Calculated properties

NiCo6As4 in P-6m2, hexagonal by r2SCAN -> d ln μ/d ln V of the magnetic moment μ 5.40, bulk modulus B 161 GPa
AlCr4V in P4/mmm, tetragonal by r2SCAN -> d ln μ/d ln V of the magnetic moment μ 1.89, bulk modulus B 114 GPa
Sc4Hf3Zr2 in P3m1 by r2SCAN -> d ln μ/d ln V of the magnetic moment μ -0.25, bulk modulus B 77.1 GPa
In3Pd2Ti2Sc in Amm2, orthorhombic by r2SCAN -> d ln μ/d ln V of the magnetic moment μ 2.26, bulk modulus B 107 GPa
InCoY2C in P4/mmm, tetragonal by r2SCAN -> d ln μ/d ln V of the magnetic moment μ 1.25, bulk modulus B 93.8 GPa
Fe2B in Fddd, orthorhombic by r2SCAN -> d ln μ/d ln V of the magnetic moment μ 0.79, bulk modulus B 234 GPa; vs observed: Fe2B (I4/mcm): bulk modulus 235 GPa (powder, X-ray diffraction in a diamond anvil cell)
Zr4FeRh in P4/mcc by r2SCAN -> d ln μ/d ln V of the magnetic moment μ 3.88, bulk modulus B 119 GPa
In3Mn2Zr3 in P-62m, hexagonal by r2SCAN -> d ln μ/d ln V of the magnetic moment μ 1.06, bulk modulus B 91.4 GPa
Co3PdGa4 in Pmmm by r2SCAN -> d ln μ/d ln V of the magnetic moment μ 1.59, bulk modulus B 170 GPa
IrY2GeSi in C2/m, monoclinic by r2SCAN -> d ln μ/d ln V of the magnetic moment μ -1.21, bulk modulus B 110 GPa
V8Ni2O15 in C2/c, monoclinic by r²SCAN+U -> d ln μ/d ln V of the magnetic moment μ 0.28, bulk modulus B 223 GPa
MnPtCr2O8 in Cmmm by r²SCAN+U -> d ln μ/d ln V of the magnetic moment μ 0.83, bulk modulus B 242 GPa